First-principles data

Within PBEsol, La1 O6 Sb1 Sc2 in R32, #155 is found to have a V/N of 12.9 Å³ per atom.
As measured, unstrained CdS (F-43m) has a volume of 24.81 Å³/atom (diffraction). Within Stillinger-Weber (force field), zinc-blende cadmium sulfide (+1% uniaxial strain along [001]) is found to have a V/N of 25.0 Å³ per atom.
Within LDA, Al1 Cd1 in Fd-3m, #227 is found to have a V/N of 18.9 Å³ per atom.
ordered ZnTe0.5Se0.5 in P-6m2, #187 was studied in PBEsol, where its V/N equals 28.8 Å³ per atom.
Ba1 Mg1 O8 Pt6 in Pm-3, #200 was studied in LDA, where its V/N equals 11.9 Å³ per atom.
Within CHGNet 0.3.0+D3(BJ) (machine-learned potential), Al2TeSe in R3m is found to have a V/N of 25.8 Å³ per atom.
Within SevenNet-0 (machine-learned potential), Pd1 Pt1 Te2 in P-3m1, #164 is found to have a V/N of 22.4 Å³ per atom.
Experiment gives CdCl2 (R-3m) a volume of 24.94 Å³/atom (diffraction). Within PBE+D3(BJ), CdCl2 in R-3m is found to have a V/N of 24.9 Å³ per atom.
O8 Si2 Sn1 Ti1 in P3, #143 (P3 order with 88% unlike pairs) was studied in PBE, where its V/N equals 20.8 Å³ per atom.
Within PBE, YSc2InN4 in P4mm (at 5 GPa) is found to have a V/N of 12.4 Å³ per atom.
B7 Ga1 N8 in Imm2, #44 was studied in GFN1-xTB (tight binding), where its V/N equals 10.5 Å³ per atom.
EuIr2Ga2 in P4/nmm was studied in PBE+U, where its V/N equals 19.3 Å³ per atom.
Bi1 Cu1 H4 in R-3m, #166 was studied in PBE, where its V/N equals 10.5 Å³ per atom.
Within rigid-ion Morse (force field), BaSrO2 in Imma (C2/m order) is found to have a V/N of 18.9 Å³ per atom.
Within PBE, Cd1 Na4 Tl3 in P-4m2, #115 (-3% biaxial strain in the (100) plane) is found to have a V/N of 26.2 Å³ per atom.
Within SevenNet-0 (machine-learned potential), Ba3Zr2Te7 in I4/mmm is found to have a V/N of 37.7 Å³ per atom.
Within PBE, Ba4 In1 Nb1 O8 in C2/m, #12 (+1% biaxial strain in the (100) plane) is found to have a V/N of 17.2 Å³ per atom.
Within PBE, ordered Sn0.5Si0.5C in R3m, #160 is found to have a V/N of 13.4 Å³ per atom.
Within PET-MAD-S 1.6 (machine-learned potential), ZnCdIn4Se8 in C2 (-0.5% uniaxial strain along [001]) is found to have a V/N of 28.2 Å³ per atom.
Pd3Ni3Mn2N2 in P4mm (-1.6% uniaxial strain along [001]) was studied in PBE, where its V/N equals 12.6 Å³ per atom.
Within MACE-MPA-0 (machine-learned potential), chalcopyrite magnesium silicon nitride is found to have a V/N of 10.8 Å³ per atom.
HfSc3 in P-6m2 was studied in RPBE, where its V/N equals 24.8 Å³ per atom.
Within GFN1-xTB (tight binding), Ir7Pt in Cmmm is found to have a V/N of 15.6 Å³ per atom.
ordered W0.25Mo0.75S2 in Cm, #8 (-2% uniaxial strain along [010]) was studied in PET-OMAD-S+D3(BJ) (machine-learned potential), where its V/N equals 16.1 Å³ per atom.